Computed values

crystal, symmetry, system, lab value, functional, result
ordered Al0.5Ga0.5PO4, Cm, on the lattice of AlGaV2O8, -, HSE, calculated Eg (direct) 3.838 eV
Be4CdTe5, I-4m2, -1.6% uniaxial strain along [001], -, HISS, "calculated Eg (direct) 2.660 eV; energy difference ΔE with respect to the unstrained lattice 1.436 meV atom⁻¹; σ (uniaxial, tension positive) -1.156 GPa"
YAl3O6, R3, +1.5% uniaxial strain along [0001], -, HSE, "calculated Eg (direct) 7.030 eV; energy difference ΔE with respect to the unstrained lattice 1.948 meV atom⁻¹; σ (uniaxial, tension positive) 4.361 GPa"
ordered Sc0.25Ga0.25Al0.5N, P3m1, -1% uniaxial strain along [0001], -, HSE, calculated Eg (direct) 4.356 eV
Hg2ZnSe3, P3m1, at 4 GPa, -, HSE, calculated Eg (direct) 0.501 eV
Pb3MgSe2Te2, R3m, on the lattice of Pb3CdSe2Te2, -, HSE, calculated Eg (direct) 1.094 eV
Pb3CdSTe3, Amm2, on the lattice of Pb3ZnSTe3, -, GGA-PBEsol, calculated Eg (direct) 0.268 eV
ordered Hg0.5Zn0.5Se, Cm, -, -, evGW@r2SCAN, calculated Eg (direct) 0.887 eV
PbTi4O9, C2, on the lattice of PbGe4O9, -, HSE, calculated Eg (direct) 4.288 eV
ordered Mg0.25Zn0.75Te, P-43m, +1.5% biaxial strain in the (110) plane, "unstrained Mg0.25Zn0.75Te (alloy, F-43m): band gap 2.4 eV (UV-vis-NIR transmittance)", evGW0@r2SCAN, calculated Eg (direct) 2.493 eV
ordered Sc0.5Al0.5N, P-4m2, "+2% biaxial strain in the (001) plane, other dimensions held", -, LC-ωPBE, calculated Eg (direct) 9.423 eV
Pb5Mg2S5Se2, R3m, -, -, SCAN+rVV10, calculated Eg (direct) 0.820 eV
Cu2CdSiSeTe3, Cm, -, -, HSE, calculated Eg (direct) 1.261 eV
InGa3N4, P3m1, -, "In0.25Ga0.75N (alloy, wurtzite, P63mc): band gap 2.71 eV (film, spectroscopic ellipsometry)", HSE, calculated Eg (direct) 1.883 eV
gamma-indium(II) selenide, R3m, at 4 GPa, "InSe (rhombohedral, R3m) at ambient pressure: smallest direct gap 1.35 eV", HSE06+D3(BJ), calculated Eg (direct) 1.299 eV
K2ScSbTe3S, Pm, -1.2% uniaxial strain along [001], -, r²SCAN, calculated Eg (direct) 1.706 eV
BiSBr (bismuth thiobromide), P21/m, -1.6% biaxial strain in the (100) plane, "BiSBr (Pnma): smallest direct gap 2.03 eV (film, photothermal deflection spectroscopy)", HSE06+D3, calculated Eg (direct) 2.661 eV; energy difference ΔE with respect to the unstrained lattice 2.083 meV atom⁻¹; mean in-plane stress σ∥ (positive = tensile) -0.627 GPa
NaLiSrBr4, Cm, at 1 GPa, -, DD-RSH-CAM, calculated Eg (direct) 7.314 eV
BaSr2Zn3O6, C2, at 6 GPa, -, DD-r2SCANH, calculated Eg (direct) 5.301 eV
ordered SrZr0.5Ti0.5N2, P4mm, on the lattice of Ba2ZrTiN4, -, HSE03, calculated Eg (direct) 1.836 eV
SrAsH, P21/m, -, -, PBEsol+D3, calculated Eg (direct) 0.508 eV
MgHg2Te3, Imm2, at 2 GPa, -, HSE, calculated Eg (direct) 1.101 eV
KAgGa2S4, I-42m, -, -, r²SCAN, calculated Eg (direct) 1.472 eV
Te3SeO8, C2, -, -, GGA-PBEsol, calculated Eg (direct) 2.907 eV
CuBiS2, Pnma, at 1.5 GPa, CuBiS2 (Pnma) at ambient pressure: band gap 1.65 eV, HSE, calculated Eg (direct) 1.503 eV
InAlSb2, P3m1, -, -, r2SCAN0, calculated Eg (direct) 1.942 eV
SnPb3S3Se, R3m, -, -, HSE, calculated Eg (direct) 0.549 eV; reciprocal of the direction-averaged inverse hole effective mass 0.123 m₀
MgCdS2, P3m1, -3% uniaxial strain along [1-100], -, RS-DDH, calculated Eg (direct) 3.272 eV
Hf2ZrS2Se4, C2/m, -1% biaxial strain in the (001) plane, -, DD-RSH-CAM, calculated Eg (direct) 1.500 eV
ordered Mg0.75Hg0.25S, Cmmm, +3.6% shear strain between [100] and [010], -, GGA-PBEsol, calculated Eg (direct) 0.159 eV
HfThBr8, I-4m2, -, -, HSE, calculated Eg (direct) 3.629 eV
ordered MgS0.25Se0.5Te0.25, P-4m2, -, -, PBE0, calculated Eg (direct) 3.715 eV